Simulation summary

| Compound | Space group | Case | Functional | Volume [Å³/atom] | observed |
|---|---|---|---|---|---|
| Ni3N | P6322 | - | SevenNet-l3i5 (machine-learned potential) | 10 | - |
| ZnSn3O4 | P4mm | - | rev-vdW-DF2 | 18 | - |
| monoclinic GaAl6P7 | Cm | under biaxial strain of -2% in the (010) plane | MACE-MPA-0+D3(BJ) (machine-learned potential) | 20 | - |
| Sn2SrCaTi4O12 | I4/mmm | - | MACE-MPA-0 (machine-learned potential) | 12 | - |
| Mg2CdZnO4 | P3m1 | +3.6% biaxial strain in the (11-20) plane | DFT-PBE | 14 | - |
| trigonal MoSn4S10 | P-3m1 | under an applied pressure of 4 GPa | rVV10 | 21 | - |
| orthorhombic HfNiSi2 | Pmn21 | uniaxial strain ε = -1.5% along [100] | MACE-MPA-0 (machine-learned potential) | 14 | - |
| orthorhombic CdZn2S3 | Imm2 | under biaxial strain of -0.5% in the (100) plane | DFT-PBE | 22 | - |
| fluorite-type PtSn2 | - | - | DFT-PBEsol | 23 | volume 22.19 Å³/atom (diffraction) |
| rhombohedral Al2NiAg | R3m | - | DFT-PBEsol | 15 | - |
| monoclinic Ru2SnSi | P21 | - | DFT-PBEsol | 15 | - |
| trigonal TiSnSe4 | P3m1 | under biaxial strain of -1% in the (0001) plane | PBE+D3(BJ) | 23 | - |
| Ba3Si6N2O12 | P-3 | +2% uniaxial strain along [1-100] | DFT-r2SCAN | 14 | - |
| bcc Ta | - | under an applied pressure of 3 GPa | SCAN | 17 | Ta (Im-3m) at ambient pressure: volume 18.06 Å³/atom (diffraction) |
| Zr3Cu4Si2 | P-62m | - | SevenNet-0 (machine-learned potential) | 16 | volume 15.55 Å³/atom (diffraction) |
| hexagonal BaTaO3 | P63/mmc | - | DFT-PBE | 15 | - |
| wurtzite CdTe | P63mc | - | Stillinger-Weber (force field) | 34 | CdTe (F-43m): volume 34.01 Å³/atom (diffraction) |
| orthorhombic Ba3Ti2PbO9 | Cmmm | - | MACE-MPA-0 (machine-learned potential) | 14 | - |
| GaVSn2 | R3m | - | DFT (LDA) | 20 | - |
| rhombohedral InGa2AlSe6 | R3 | under biaxial strain of -1.6% in the (0001) plane | PET-MAD-S 1.6 (machine-learned potential) | 22 | - |
| orthorhombic CdGeO2Cl2 | Pmm2 | - | DFT (LDA) | 16 | - |
| beta-MoSi2 | P6222 | - | DFT-r2SCAN | 13 | MoSi2 (I4/mmm): volume 13.42 Å³/atom (diffraction) |
| trigonal Al4SeS3 | P3m1 | - | PBE+D3(BJ) | 22 | - |
| trigonal MgCdZn2O4 | P3m1 | uniaxial strain ε = +1.5% along [11-20] | DFT-PBEsol | 13 | - |